DFT results

TiNi$_{2}$Al$_{3}$ (P-3m1) | PBE | average volume per atom 14.0 Å^3/atom
AlAs (Pa-3), (001) surface plane, 10.4 Å slab | HSE06@PBE | calculated bandgap energy 1.90 eV; vs experiment: bulk AlAs (F-43m): band gap 2.16 eV (298 K)
ordered Na$_{0.5}$Li$_{0.5}$CrF$_{4}$ (Immm), cobalt at the chromium position, 1 out of 6 | r2SCAN (remark: doubtful: it includes the strain energy of another functional's geometry) | substitutional energy 3.63 eV
SrAgAs (P6$_{3}$/mmc) | r2SCAN | a-axis lattice constant 4.537 angstrom | length of lattice vector c 8.387 angstrom; vs experiment: a = 4.528, c = 8.294 Å (powder XRD)
wurtzite CuCl (P6$_{3}$mc), (11-20) surface plane, 3.8 Å slab | PBE | ionization potential (IP) 4.83 eV
SnPbSeS (I-4m2) | r2SCAN (remark: doubtful: it includes the strain energy of another functional's geometry) | ΔH$_{f}$ -0.52 eV per atom
Mn2ZnS3 (Immm), (001) surface, 21.4 Å film | PET-OMat-S (machine-learned potential) (remark: not the ground state) | surface energy γ 0.58 J m⁻²
ordered HfSn$_{0.5}$Si$_{0.5}$O$_{4}$ (I-4m2) | r2SCAN | average volume per atom 11.8 Å^3/atom
ordered NbSe$_{0.25}$S$_{0.25}$Te$_{1.5}$, isolated sheet | PBEsol (remark: doubtful) | electron work function 5.13 eV
gamma-SnF$_{2}$ (P4$_{1}$2$_{1}$2), indium at the tin position, 12.5% In doping | PBEsol | net spin magnetic moment per cell 1 Bohr magnetons | maximum site-projected spin moment 0.430 Bohr magnetons
LuSi$_{2}$NbO$_{8}$ (I-4m2), iron at the silicon position (site 1 of 2), 1 out of 6 | PBEsol (remark: doubtful) | net spin magnetic moment per cell 2 Bohr magnetons
ordered Hf$_{0.5}$Zr$_{0.5}$O$_{2}$ (I4$_{1}$/a), neutral zirconium-on-hafnium antisite defect, 24-atom simulation cell, with respect to the elemental phases | PBEsol | formation enthalpy 0.07 eV
In$_{7}$Te$_{10}$ (R32), neutral tellurium monovacancy (site 5 of 5), supercell size: 34 atoms | HSE06@PBE | calculated widest DOS gap near the Fermi level E$_{F}$ 1.280 eV | calculated E$_{gap}$ (HOMO-LUMO) 1.280 eV
rutile TiO$_{2}$, neutral interstitial hydrogen, O-rich case, periodic cell with 24 atoms | MACE-MPA-0 (machine-learned potential) | formation enthalpy -0.24 eV
Sb4S3Te3 (Cm), sheet, 2 layers | vdW-DF-C09 (remark: doubtful) | ionization potential (IP) 4.45 eV
GaAl$_{3}$As$_{3}$Bi (R3m), (11-20) surface plane, 6.2 Å slab | r2SCAN | conduction band minimum below the vacuum level 4.81 eV
hexagonal diamond Si (P6$_{3}$/mmc) | r2SCAN | a-axis lattice constant 3.829 angstrom | length of lattice vector c 6.337 angstrom | crystallographic density D$_{x}$ 2.318 g/cc | average nearest-neighbor distance 2.351 angstrom | mean separation ⟨d⟩ between silicon and its 4 closest neighbors 2.355 angstrom; vs experiment: a = 3.8, c = 6.28 Å (δ, hP4, metastable, decompressed from β-Si); Si (cubic, Fd-3m): density 2.33 g/cm³ (298 K)
VSe (P6$_{3}$/mmc), (11-20) surface plane, 3.6 Å slab | PBEsol (remark: not the ground state) | electronic density of states near the Fermi level (within about 0.4 eV) 1.067 states/eV per atom | spin polarization near the Fermi level 41.11 % | maximum site-projected spin moment 1.835 Bohr magnetons
In$_{2}$AlPAs$_{2}$ (Cm) | PBE | lowest zone-center optical phonon frequency (negative if imaginary) 59.37 1/cm
NiAg$_{2}$ (Fmmm) | PBE | average volume per atom 15.5 Å^3/atom
ordered In$_{0.5}$Ga$_{0.5}$N (P3m1), neutral indium monovacancy (site 1 of 2), supercell size: 32 atoms | HSE06+D3(BJ) | calculated widest DOS gap near the Fermi level E$_{F}$ 0.683 eV | calculated E$_{gap}$ (HOMO-LUMO) 0.441 eV | net spin magnetic moment per cell 3 Bohr magnetons | maximum site-projected spin moment 0.507 Bohr magnetons; vs experiment: In0.5Ga0.5N (alloy, wurtzite, P63mc): band gap 1.75 eV (film, 295 K, optical absorption)
Au$_{3}$Cu (Pm-3m), (111) surface plane, 11.5 Å slab | PBE+D3 (remark: doubtful: it includes the strain energy of another functional's geometry) | surface energy γ 1.66 J m⁻²
Mg$_{2}$ZnSiO$_{5}$ (Cmme) | r2SCAN (remark: doubtful: it includes the strain energy of another functional's geometry) | Zn$_{3}$SiO$_{5}$–Mg$_{3}$SiO$_{5}$ mixing energy (P4/nmm endmembers as reference) 1.292 meV/atom
ordered Cd$_{0.5}$Zn$_{0.5}$O (P3m1), (11-20) surface plane, 6.9 Å slab | HSE06 | conduction band minimum below the vacuum level 4.57 eV
L12 Pt3Pb (Pm-3m), Sb substituting for Pb, 1 in 8 | PW91 | electronic density of states near the Fermi level (within about 0.4 eV) 0.358 states/eV per atom
Cu2Sb-type MnAlGe (P4/nmm) | PBEsol | a-axis lattice constant 3.848 angstrom | length of lattice vector c 5.829 angstrom; vs experiment: a = 3.914, c = 5.933 Å (Cu2Sb type)
GaAl2 (Immm), (001) surface, 8.7 Å film | r2SCAN | electron work function 4.02 eV
Ga$_{5}$BAs$_{6}$ (Pmm2), antimony at the arsenic position (site 4 of 4), 1 out of 12 | MACE-MPA-0 (machine-learned potential) | substitutional energy 0.67 eV
ordered In$_{0.5}$Ga$_{0.5}$Se (R3m) | PBE+D3(BJ) | a-axis lattice constant 3.896 angstrom | length of lattice vector c 24.38 angstrom | crystallographic density D$_{x}$ 5.322 g/cc | average nearest-neighbor distance 2.571 angstrom | average interlayer distance d 8.128 angstrom
C15 TaV2 (Fd-3m), Ti substituting for Ta, 1 in 8 | PBEsol | substitutional energy 0.62 eV
SnGe$_{4}$Si (P3m1) | PBE | a-axis lattice constant 4.146 angstrom | length of lattice vector c 10.16 angstrom | crystallographic density D$_{x}$ 4.799 g/cc | average nearest-neighbor distance 2.495 angstrom | minimum pair distance r$_{min}$ (H atoms omitted) 2.416 angstrom
MgCd2Zn3O6 (P3m1), neutral Mg interstitial, 36-atom cell | PBE | largest atomic shift in the host crystal 0.385 angstrom